DFT results

| compound | symmetry | case | expt. | method | remark | result |
|---|---|---|---|---|---|---|
| SeSn2Te (11-20) | R-3m | film thickness 8.6 Å | - | DFT-PBEsol | - | electron affinity 4.0 eV |
| HfSiTe (hafnium silicon telluride) | P4/nmm | - | - | PBE+D3(BJ) | - | density of states within about 0.4 eV of the Fermi level 0.205 states/eV per atom |
| GaInS2 | P-3m1 | freestanding sheet, number of layers: 3 | - | PBE+D3(BJ) | - | mean distance to the nearest neighbour 2.446 Å; height between the outermost atoms 20.78 Å; mean spacing of the layers 7.974 Å |
| HfNiSi | F-43m | - | - | PET-OMat-S (machine-learned potential) | - | volume 16 Å³ per atom |
| ZrTiCu2 | Cm | Li substituting for Cu (site 1 of 3), 1 in 12 | - | DFT-PBEsol | - | lattice constant a 6.116 Å; lattice constant b 8.284 Å; lattice constant c 4.975 Å; mean distance from the doped site to its 10 nearest neighbours 2.746 Å; change in volume per atom 0.467 % |
| HfN2Zr | P4/mmm | H incorporated on the N sublattice (H_N) (next to 2 Hf and 4 Zr), 1 out of 16 | - | DFT-r2SCAN | doubtful | substitution energy 2.9 eV |
| zinc-blende gallium(III) nitride | - | Fe incorporated on the Ga sublattice (Fe_Ga), 1 out of 16 | - | DFT-PBEsol | - | net spin moment of the cell 5.001 μB; largest spin moment on one atom 3.701 μB |
| CoSiTi | P-62m | - | - | DFT-PBEsol | - | lattice constant a 5.964 Å; lattice constant c 3.687 Å |
| MgZn2-type Os2Sc (10-10) | - | film thickness 4.5 Å | - | DFT-r2SCAN | - | surface energy 2.6 J/m² |
| Ge2Si2TiZr (1 0 0) | C2 | film thickness 4.4 Å | - | DFT-r2SCAN | - | work function 4.1 eV |
| Co3GeSi2Ti3 | P31m | - | - | DFT-PBEsol | - | lattice constant a 5.975 Å; lattice constant c 3.736 Å |
| NbS2Se6W3 | P3m1 | neutral W monovacancy (V_W) (site 1 of 3), 36 atoms per supercell, pure elements as reference | - | r²SCAN+D3(BJ) | - | formation energy 5.2 eV |
| δ-Al3Pd2 (0001) | P-3m1 | film thickness 15.7 Å | - | DFT-r2SCAN | - | work function 4.4 eV |
| VZn3 | Pm-3m | neutral Zn monovacancy (v_Zn), 32-atom supercell | - | DFT-PBEsol | - | density of states within about 0.4 eV of the Fermi level 0.581 states/eV per atom; spin polarisation near the Fermi level -2.48 %; net spin moment of the cell 1.146 μB; largest spin moment on one atom 0.633 μB |
| Al2AsP (11-20) | R3m | film thickness 11.8 Å | - | PBE0@PBE | - | ionization energy 6.3 eV |
| Cd5SeTe4 | Cm | Zn incorporated on the Cd sublattice (Zn_Cd) (site 1 of 5), 1 out of 15 | undoped Cd5SeTe4 (alloy, F-43m): band gap 1.43 eV (photoluminescence) | DFT-PBEsol | - | calculated widest gap near the Fermi level 0.259 eV; calculated gap between filled and empty levels 0.259 eV |